Formula	Space group	System	Method	V/N [A^3/atom]	measured
ZrCd3	I4/mmm	-	GGA-PBEsol	20.4	ZrCd3 (P4/mmm): volume 20.99 Å³/atom (diffraction)
CaCu5-type LaCo₅	-	+0.75% isotropic strain within the (0001) plane	MACE-MPA-0 (machine-learned potential)	14.7	unstrained LaCo5 (P6/mmm): volume 14.96 Å³/atom (diffraction)
monoclinic AgV₂F₇	C2/c, #15	-	PBE+U	14.3	-
rhombohedral ordered Na₀.₅Li₀.₅NbS₃	R32, #155	-	MACE-MPA-0 (machine-learned potential)	20.8	-
double perovskite Ba2ScNbO6	Fm-3m	-	PET-OMat-S (machine-learned potential)	14.5	-
orthorhombic ordered PbZr₀.₅Ti₀.₅O₃	Pmm2, #25	uniaxial strain ε = -3% along [010]	GGA-PBEsol	13.6	-
WZ aluminium arsenide	-	-	PET-MAD-S 1.6 (machine-learned potential)	22.9	AlAs (F-43m): volume 22.67 Å³/atom (diffraction)
tetragonal SnSi₂	I4/mmm, #139	-	PET-OMAD-S (machine-learned potential)	18.8	-
HfSi2N4	Imma	-	GFN1-xTB (tight binding)	9.9	-
wurtzite GaN	P63mc	+3.6% biaxial strain in the (11-20) plane	PET-OMat-S (machine-learned potential)	12.4	unstrained GaN (P63mc): volume 11.52 Å³/atom (diffraction)
HfTa5N6	P-31m	-	SevenNet-l3i5 (machine-learned potential)	11.0	-
CsSnI₂Br perovskite	P4/mmm, #123	uniaxial strain ε = +1% along [100]	GGA-PBEsol	44.3	-
B2 TiRu	-	-	PW91	14.6	volume 14.42 Å³/atom (diffraction)
monoclinic Zr₂Sn₃Se₁₀	C2/m, #12	+2% isotropic strain within the (100) plane	PBE+D3(BJ)	25.7	-
monoclinic Ni₃Sn₄	C2/m, #12	-0.5% isotropic strain within the (001) plane	GGA-PBEsol	17.4	unstrained Ni3Sn4 (C2/m): volume 17.86 Å³/atom (diffraction)
trigonal elemental selenium	P3₁21, #152	uniaxial strain ε = +1% along [0001]	PBE+D3	25.8	unstrained Se (P3121): volume 27.26 Å³/atom (diffraction)
triclinic sodium orthostannate	P1̄, #2	-	PET-OMAD-S (machine-learned potential)	15.1	volume 15.05 Å³/atom (293 K, diffraction)
GaAl4As5	Cm	-1% uniaxial strain along [001]	PET-MAD-S 1.6+D3(BJ) (machine-learned potential)	22.4	-
rhombohedral lithium indium ditelluride	R3m, #160	-	SevenNet-0 (machine-learned potential)	33.3	-
monoclinic Mo₄GaSe₄S₄	Cm, #8	uniaxial strain ε = -1.5% along [001]	PET-OMat-S (machine-learned potential)	19.1	-
monoclinic ordered In₀.₅Al₁.₅O₃	Cm, #8	-	GGA-PBEsol	10.6	-
orthorhombic KYHf₂O₆	Amm2, #38	-	RPBE	14.4	-
hcp metallic silver	P6₃/mmc, #194	-	revPBE+D3(BJ)	16.5	volume 17.81 Å³/atom (diffraction)
SnCdO2	P4mm	-	r2SCAN+D3(BJ)	16.7	-
orthorhombic CoRh₂Ni₃Al₆	Pmm2, #25	-	AM05	12.2	-
tetragonal ordered SrTi₀.₅Hf₀.₅O₃	I4/m, #87	-	SevenNet-l3i5+D3(BJ) (machine-learned potential)	12.8	-
orthorhombic Pt₃Pd₃GeSi₂	Amm2, #38	+1.2% isotropic strain within the (001) plane	PET-OMat-S (machine-learned potential)	15.1	-
rhombohedral ordered Ge₀.₂₅Si₀.₇₅O₂	R3m, #160	-	GGA-PBEsol	18.0	-
anti-CdI2-type Ti2O	P-3m1	+0.5% biaxial strain in the (0001) plane	GGA-PBEsol	12.0	-
monoclinic ordered PbS₀.₉Se₀.₁	C2/m, #12	uniaxial strain ε = +3% along [001]	PET-OMAD-S (machine-learned potential)	26.2	-
hexagonal PbCdSSe	P6₃mc, #186	-	GGA-PBE	29.7	-
tetragonal Sr₄As₂O	I4/mmm, #139	-	MACE-MPA-0 (machine-learned potential)	27.9	-